First-principles data

## polar Pca2₁ Hf0.75Zr0.25O2 containing La on 12.5% of cation sites together with compensating O-site vacancies on 3.12% of O sites, zero external stress, random alloy modelled by one Hf21Zr7La4O62 SQS
PBEsol results
remark: not checked against measurements
a-axis lattice parameter: 5.274 Å
unit-cell edge b: 5.098 Å
lattice constant c: 5.143 Å

## CaGaN in P4/nmm
r2SCAN results
a-axis length: 3.562 Å
lattice parameter c: 7.506 Å
expt.: a = 3.57, c = 7.558 Å (diffraction)

## Mo3NiB3 in Cmcm, cell setting with a < b < c
r2SCAN results
a-axis length: 3.176 Å
unit-cell edge length b: 8.412 Å
lattice parameter c: 10.729 Å

## B-doped layered hexagonal Al0.75Sc0.25N (12.5% of cation sites, layers held flat), zero external stress, random alloy modelled by one Al30Sc12B6N48 SQS
r2SCAN results
remark: not checked against measurements
a-axis lattice parameter: 3.303 Å
lattice constant c: 4.433 Å

## B3-type Al0.67Sc0.33N with Ga at 16.7% cation-site occupancy, zero external stress, random alloy modelled by one Al24Sc16Ga8N48 SQS
r2SCAN results
a-axis lattice parameter: 4.559 Å

## YNiAl4 in Cmcm, axes a < c < b
r2SCAN results
a-axis length: 4.041 Å
unit-cell edge length b: 15.369 Å
lattice parameter c: 6.590 Å

## layered hexagonal (held flat) AlN with B on 25% of the cation sites, stress-free, one quasi-random Al36B12N48 cell
r²SCAN+rVV10 results
remark: not checked against measurements
a-axis lattice parameter: 3.044 Å
lattice constant c: 4.675 Å

## Hf2Ge in I4/mcm
r2SCAN results
a-axis length: 6.603 Å
lattice parameter c: 5.282 Å
expt.: a = 6.595 Å (polycrystal, powder X-ray diffraction)

## layered hexagonal (held flat) GaN with Sc on 58.3% of the cation sites, stress-free, one quasi-random Sc28Ga20N48 cell
LDA results
a-axis lattice parameter: 3.521 Å
lattice constant c: 4.437 Å

## (Pb + F)-doped rutile TiO2 (8-f.u. cell, 1 Ti replaced with Pb, 2 O replaced with F), lowest-energy configuration found, zero stress, space group Imm2, ideal rutile axes a ≤ b
LDA results
remark: not checked against measurements
cell length a: 4.917 Å
cell parameter along the b axis: 4.917 Å
lattice parameter c: 2.957 Å
V_f.u.: 35.22 Å3
max(abs(α − 90°), abs(β − 90°), abs(γ − 90°)): 9.8 °

## polar orthorhombic (Pca21) Hf0.5Zr0.5O2 with Ce on 12.5% of the cation sites, (111) film at +2% biaxial strain, one quasi-random Hf14Zr14Ce4O64 cell
r²SCAN+rVV10 results
remark: not checked against measurements
a-axis lattice parameter: 5.332 Å
unit-cell edge b: 5.139 Å
lattice constant c: 5.159 Å

## polar orthorhombic ZrO2 whose cation sites are 6.25% La and 3.12% Ce, with 1.56% of the O sites vacant to compensate, zero external stress, random alloy modelled by one Zr29La2CeO63 SQS
r²SCAN+rVV10 results
remark: not checked against measurements
a-axis lattice parameter: 5.302 Å
unit-cell edge b: 5.099 Å
lattice constant c: 5.149 Å

## Mg/Hf co-substituted wurtzite Al0.75Sc0.25N with cation-site fractions of 4.17% Mg and 4.17% Hf, zero external stress, random alloy modelled by one Al32Sc12Hf2Mg2N48 SQS
HSE06 results
remark: not checked against measurements
a-axis lattice parameter: 3.257 Å
lattice constant c: 5.003 Å

## rock salt AlN with Ca on 8.33% of the cation sites and Hf on 8.33% of the cation sites, stress-free, one quasi-random Al40Ca4Hf4N48 cell
r2SCAN results
remark: not checked against measurements
a-axis lattice parameter: 4.180 Å

## C15 Al2Ca in Fd-3m
PBEsol results
a-axis length: 7.9408 Å
expt.: a = 8.02 Å (C15 Laves)

## In/La co-substituted wurtzite AlN with cation-site fractions of 12.5% In and 12.5% La, zero external stress, random alloy modelled by one Al36In6La6N48 SQS
PBEsol results
remark: not checked against measurements
a-axis lattice parameter: 3.265 Å
lattice constant c: 5.214 Å